## Cd7HgS6Se2 (P3m1)
Stillinger-Weber (force field) results
elastic constant C44: 33.21 GPa
Poisson's ratio (Hill average): 0.245
longitudinal speed of sound in a polycrystal: 4.451 km/s
transverse speed of sound in a polycrystal: 2.586 km/s
elastic Debye temperature: 289.9 K

## Hg1 Se1 Te1 Zn1 (Pmm2)
PBEsol results
bulk modulus: 51 GPa

## Na2 O4 Sb1 Tl1 (I-42m)
PBEsol results
remark: without LO-TO splitting
highest zone-center phonon: 699 cm⁻¹

## Ge2 Mo1 Zr2 (P4/mbm), +3% (100) biaxial strain, out-of-plane dimension fixed
PBEsol results
energy relative to the unstrained cell: 31.43 meV/atom
mean in-plane stress, positive in tension: 9.095 GPa

## ordered Si1.5Sn0.5C (P3m1)
r²SCAN+D3(BJ)-ATM+SOC results
volume: 15.1 Å³ per atom

## Al2 As3 B4 P1 Sb2 (Cm), -3% [010] uniaxial strain
PET-OMat-S (machine-learned potential) results
energy relative to the unstrained cell: 8.567 meV/atom
uniaxial stress, positive in tension: -5.015 GPa

## Ag2GeS3 (Cmc21), -3.6% uniaxial strain along [010]
HSE06 results
calculated band gap: 1.74 eV
lab value: Ag2GeS3 (Cmc21): optical gap 2.04 eV (extrapolated as for an indirect gap, at an unstated temperature, by diffuse reflectance, on a polycrystalline sample)

## Co2 Pd3 Ru1 (P3m1)
r2SCAN results
density of states within about 0.2 eV of the Fermi level: 1.116 states/eV per atom
spin polarisation near the Fermi level: -16.04 %
largest spin moment on one atom: 2.102 μB